DFT results

triclinic C28H24O4 in P-1, #2 was studied in HSE06, where its theoretical direct gap Eg^dir equals 3.11 eV and its theoretical band-gap energy (incl. SOC) equals 3.08 eV. orthorhombic barium magnesium sulfide (BaMg2S3) in Immm, #71 was studied in GW (G0W0 from r2SCAN), where its theoretical direct gap Eg^dir equals 4.13 eV, its Z(VBM) equals 0.78, its Z_CBM equals 0.83, its theoretical band-gap energy (incl. SOC) equals 3.79 eV and its theoretical direct band gap with SOC equals 4.13 eV. Within HSE06, C4H6CdClN2O4P in P-1 is found to have a theoretical direct gap Eg^dir of 4.26 eV and a theoretical band-gap energy (incl. SOC) of 4.22 eV. Within HSE06, triclinic B8P4Br6 in P-1, #2 is found to have a theoretical direct gap Eg^dir of 4.33 eV and a theoretical band-gap energy (incl. SOC) of 4.17 eV. Within HSE06, trigonal yttrium manganese indium bromide (YMnInBr6) in P-31c, #163 is found to have a theoretical direct gap Eg^dir of 3.70 eV. rhombohedral francium rubidium silver arsenide (FrRb2Ag3As2) in R-3m, #166 was studied in r2SCAN+rVV10, where its theoretical direct gap Eg^dir equals 1.44 eV, its theoretical band-gap energy (incl. SOC) equals 1.36 eV and its theoretical direct band gap with SOC equals 1.36 eV. Ba6N3HBr2 in P-3m1 was studied in HSE06, where its theoretical direct gap Eg^dir equals 1.97 eV and its theoretical band-gap energy (incl. SOC) equals 1.93 eV. tetragonal Ga2TeS4 in I4/m, #87 was studied in GW (G0W0 from r2SCAN), where its theoretical direct gap Eg^dir equals 3.33 eV, its Z(VBM) equals 0.77, its Z_CBM equals 0.79, its theoretical band-gap energy (incl. SOC) equals 2.91 eV and its theoretical direct band gap with SOC equals 3.21 eV. Within HSE06, triclinic CrP2O7 in P-1, #2 is found to have a theoretical direct gap Eg^dir of 4.54 eV. Within HSE06, monoclinic lithium manganese chloride (Li3MnCl6) in P21/c, #14 is found to have a theoretical direct gap Eg^dir of 2.20 eV. AcMgH5 in Cmcm was studied in HSE06, where its theoretical direct gap Eg^dir equals 2.77 eV, its theoretical band-gap energy (incl. SOC) equals 2.72 eV and its theoretical direct band gap with SOC equals 2.77 eV. orthorhombic C2H8N2O3 in Pna21, #33 was studied in HSE06, where its theoretical direct gap Eg^dir equals 5.68 eV and its theoretical band-gap energy (incl. SOC) equals 5.65 eV. C28H20CuN6O8S2 in P-1 was studied in HSE06, where its theoretical direct gap Eg^dir equals 2.59 eV. Rb2Ag2NpTe4 in C2/m was studied in r2SCAN+rVV10, where its theoretical direct gap Eg^dir equals 0.46 eV and its theoretical band-gap energy (incl. SOC) equals 0.33 eV. Within HSE06, monoclinic Na2Al2TeS3 in C2, #5 is found to have a theoretical direct gap Eg^dir of 4.15 eV, a theoretical band-gap energy (incl. SOC) of 4.01 eV and a theoretical direct band gap with SOC of 4.08 eV. Within GW (G0W0 from r2SCAN), sinhalite (MgAlBO4) is found to have a theoretical direct gap Eg^dir of 10.05 eV, a Z(VBM) of 0.82 and a Z_CBM of 0.87. kagome-staircase Ni3V2O8 was studied in GW (G0W0 from r2SCAN), where its theoretical direct gap Eg^dir equals 3.27 eV, its theoretical band-gap energy (incl. SOC) equals 3.27 eV, its magnitude of the valence-band-edge exchange splitting equals 0.00 eV, its separation of the spin-resolved conduction band edges Ec↑ and Ec↓ equals 0.13 eV, its Z(VBM) equals 0.68 and its Z_CBM equals 0.68. In experiments on it, the band gap is 2.29 eV (Kagome staircase, single crystal, 300 K, optical absorption). Within HSE06, orthorhombic CaCdSiO4 in Pnma, #62 is found to have a theoretical direct gap Eg^dir of 4.22 eV and a theoretical band-gap energy (incl. SOC) of 4.22 eV. Within HSE06, monoclinic thallium bismuth scandium sulfide (Tl3Bi2ScS6) in C2/m, #12 is found to have a theoretical direct gap Eg^dir of 1.83 eV, a theoretical band-gap energy (incl. SOC) of 1.04 eV and a theoretical direct band gap with SOC of 1.47 eV. rhombohedral lithium copper iodide (Li4CuI5) in R3m, #160 was studied in r2SCAN+rVV10, where its theoretical direct gap Eg^dir equals 2.35 eV and its theoretical band-gap energy (incl. SOC) equals 2.26 eV. Within r2SCAN, KCu5V3O13 in P-1 is found to have a theoretical direct gap Eg^dir of 0.94 eV. orthorhombic lead manganese bromide (Pb3MnBr8) in C222, #21 was studied in HSE06, where its theoretical direct gap Eg^dir equals 2.90 eV and its theoretical band-gap energy (incl. SOC) equals 2.07 eV. Within HSE06, monoclinic C13H15FN2O2 in C2/c, #15 is found to have a theoretical direct gap Eg^dir of 2.81 eV and a theoretical band-gap energy (incl. SOC) of 2.78 eV. orthorhombic lanthanum tungsten oxide (La2WO6) in P212121, #19 was studied in HSE06, where its theoretical direct gap Eg^dir equals 4.86 eV, its theoretical band-gap energy (incl. SOC) equals 4.79 eV and its theoretical direct band gap with SOC equals 4.80 eV.